Simulation summary

TaWMo2P4 [Pmm2], B substituting for P (next to 2 Mo and 4 Ta), 25% B / WC / density of states within about 0.4 eV of the Fermi level: 0.405 states/eV per atom
tetragonal MoTaW [#107], point defect Ti$_\text{Ta}$, 1-in-9 replacement / LDA / density of states within about 0.4 eV of the Fermi level: 0.493 states/eV per atom
La2ScS3 [Immm] / SCAN / density of states within about 0.4 eV of the Fermi level: 0.527 states/eV per atom
orthorhombic Fe$_3$Mn [#65] / LDA (VWN) / density of states within about 0.4 eV of the Fermi level: 1.226 states/eV per atom / spin polarisation near the Fermi level: 37.37 % / largest spin moment on one atom: 2.242 μB
rhombohedral CGeSi$_6$ [#146] / GGA-PBE / density of states within about 0.4 eV of the Fermi level: 0.151 states/eV per atom / energy of mixing from GeSi3 and CSi3 in the R-3 structure: 92.80 meV/atom
orthorhombic O$_4$PtRh [#65], point defect In$_\text{Rh}$, 1-in-4 replacement / LAK / density of states within about 0.4 eV of the Fermi level: 0.465 states/eV per atom
Ta4NbVC4 [C2/m], Zr substituting for Ta (site 1 of 2), 25% Zr / r²SCAN / density of states within about 0.4 eV of the Fermi level: 0.275 states/eV per atom
trigonal CGe$_7$ [#156] / GFN1-xTB (tight binding) / density of states within about 0.4 eV of the Fermi level: 0.160 states/eV per atom
trigonal SeTaTe$_3$W [#156] / LDA (remark: doubtful) / density of states within about 0.4 eV of the Fermi level: 0.458 states/eV per atom
CaMg<sub>4</sub>Hf [P-6m2], neutral missing hafnium atom, 36 atoms/cell / GGA-PBE / density of states within about 0.4 eV of the Fermi level: 0.916 states/eV per atom
beta-Co / LDA / density of states within about 0.4 eV of the Fermi level: 1.292 states/eV per atom / spin polarisation near the Fermi level: -42.66 % / largest spin moment on one atom: 1.582 μB; vs measured: Co (cubic close-packed (fcc), nanocrystalline, Fm-3m): ordered moment = 1.8 μB (film, 21.6 nm, for Co, 300 K, SQUID magnetometry)
TiSnSe [P3m1], In substituting for Sn, 25% In / WC / density of states within about 0.4 eV of the Fermi level: 0.617 states/eV per atom
HfZrTaN3 [I4mm] / GGA-PBEsol / density of states within about 0.4 eV of the Fermi level: 0.334 states/eV per atom
rhombohedral As$_3$Cd$_4$Cs [#166], neutral point defect V$_\text{Cs}$, 32 atoms/cell / LDA / density of states within about 0.4 eV of the Fermi level: 0.262 states/eV per atom
tetragonal Ba$_2$O$_8$Ti$_3$Y [#123] / GGA-PBE / density of states within about 0.4 eV of the Fermi level: 0.318 states/eV per atom
hexagonal N$_2$NbZr [#187] / GGA-PBE / density of states within about 0.4 eV of the Fermi level: 0.391 states/eV per atom
rhombohedral BHfNTi [#160], point defect C$_\text{N}$, x_C = 14.3% / RPBE / density of states within about 0.4 eV of the Fermi level: 0.249 states/eV per atom
hexagonal InLaPt [#189], point defect Pb$_\text{In}$, x_Pb = 11.1% / r²SCAN / density of states within about 0.4 eV of the Fermi level: 0.584 states/eV per atom
tetragonal In$_2$Pd$_8$Se [#123] / GGA-PBEsol / density of states within about 0.4 eV of the Fermi level: 0.357 states/eV per atom
hexagonal Se$_2$Te$_2$TiW [#187], point defect P$_\text{Se}$, x_P = 25% / optB88-vdW / density of states within about 0.4 eV of the Fermi level: 0.566 states/eV per atom
theta-Al$_2$Cu [#140] / LDA / density of states within about 0.4 eV of the Fermi level: 0.339 states/eV per atom
orthorhombic Bi$_3$Co [#62], point defect In$_\text{Bi}$ (site 3 of 3), x_In = 8.33% / r²SCAN / density of states within about 0.4 eV of the Fermi level: 0.592 states/eV per atom
trigonal GePdTi [#157], neutral point defect V$_\text{Ti}$, 27 atoms/cell / GGA-PBEsol / density of states within about 0.4 eV of the Fermi level: 0.641 states/eV per atom
PtCuAl4 [I422], neutral Cu vacancy, 24-atom cell / BLYP / density of states within about 0.4 eV of the Fermi level: 0.403 states/eV per atom